How well do first-principles methods describe CaMnSn (P4/nmm)?

Lattice constant a
- calculated, r2SCAN meta-GGA: 4.507 Å
- experiment: 4.484 Å (diffraction)
- experiment: 4.484 Å (diffraction)

Lattice constant c
- calculated, r2SCAN meta-GGA: 7.425 Å
- experiment: 7.507 Å (diffraction)
- experiment: 7.499 Å (diffraction)

Volume
- calculated, r²SCAN+rVV10: 24.78 Å³/atom
- calculated, DFT (PBEsol): 23.46 Å³/atom
- calculated, r2SCAN meta-GGA: 25.14 Å³/atom
- calculated, DFT (PBE): 24.7 Å³/atom
- calculated, HSE06 hybrid DFT: 25.99 Å³/atom
- calculated, optPBE-vdW: 24.61 Å³/atom
- calculated, PET-OMat-S (machine-learned potential): 25.39 Å³/atom
- experiment: 25.13 Å³/atom (diffraction)